LDA run on Ga5AlP4As2 (P3m1), -2% uniaxial strain along [11-20] finished: mean atomic volume = 21 Å3/atom
HSE06 run on FrBaF3 (R3c) finished: mean atomic volume = 26 Å3/atom
PET-OMAD-S (machine-learned potential) run on trigonal AlInScN3 (P3m1, No. 156), under 8 GPa pressure finished: mean atomic volume = 10 Å3/atom
r2SCAN run on rhombohedral Sr2BN2I (R-3m, No. 166) finished: mean atomic volume = 23 Å3/atom; vs expt.: Sr2BN2I (P21/m): volume 23.97 Å³/atom (diffraction)